At the HISS level, CaLa2InO (P4/mmm) shows a volume of 25.4 Å³ per atom.
According to revTPSS, PbHg3SeTe3 (R3m) (remark: doubtful: it includes the strain energy of another functional's geometry) has a formation energy of -0.09 eV per atom.
At the SevenNet-l3i5 (machine-learned potential) level, rhombohedral CaZnPH (R-3m) shows a shear modulus (Hill average) of 36.79 GPa, a Young's modulus (Hill average) of 91.67 GPa, an elastic constant C11 of 122.9 GPa, an elastic constant C12 of 40.52 GPa, an elastic constant C13 of 32.07 GPa and an elastic constant C33 of 92.84 GPa.
At the DFT-LDA level, tetragonal Ca3Zn2Ga (P4/mmm) (+1% biaxial strain in the (100) plane) shows a density of states within about 0.2 eV of the Fermi level of 0.555 states/eV per atom.
According to DFT (PBEsol), rhombohedral Sr2NCl (R-3m) has a volume of 22.3 Å³ per atom. In experiments on Sr2NCl (R-3m), the volume is 22.81 Å³/atom (diffraction).
According to hybrid DFT (HSE06), orthorhombic Na2Pd3O4 (Immm) (-2% uniaxial strain along [001]) has a lowest optical phonon at the zone centre (negative if imaginary) of 76.99 cm⁻¹.
At the HSE06+D3(BJ) level, trigonal VWSe3Te (P3m1) shows a largest spin moment on one atom of 1.144 μB.
At the DFT (r2SCAN) level, orthorhombic Rb3KI4 (Cmmm) (-3% biaxial strain in the (001) plane) shows a volume of 47.4 Å³ per atom.
According to rev-vdW-DF2, tetragonal Hf4GaPbAs6 (I-42m) has a density of states within about 0.4 eV of the Fermi level of 0.421 states/eV per atom.
At the DFT (PBEsol) level, tetragonal VPt3Zn2 (P4/mmm) shows a volume of 13.9 Å³ per atom.
According to DFT (r2SCAN), monoclinic Mg4TaNbN6 (C2) has a lattice constant a of 9.474 Å, a lattice constant b of 6.155 Å, a lattice constant c of 5.691 Å, a density of 5.141 g/cm³, a mean distance to the nearest neighbour of 2.008 Å and a β of the conventional cell of 117.6 °.
According to DFT (PBEsol), rhombohedral Sr2CN2O (R-3m) has a formation energy of -1.53 eV per atom.
According to PET-OMAD-S (machine-learned potential), tetragonal In4BiSb2Se (I-42m) (-1% biaxial strain in the (100) plane) has a volume of 34.4 Å³ per atom.
At the r2SCAN+SOC level, tetragonal PdPtAgGa (I4/mmm) shows a formation energy of -0.44 eV per atom.
According to SevenNet-l3i5 (machine-learned potential), yuanjiangite (AuSn) (+3% uniaxial strain along [1-100]) has a lowest optical phonon at the zone centre (negative if imaginary) of 33.28 cm⁻¹.
At the PET-OMat-S (machine-learned potential) level, L21 YCu2In shows a volume of 18.2 Å³ per atom. When it is measured, the volume is 17.98 Å³/atom (diffraction).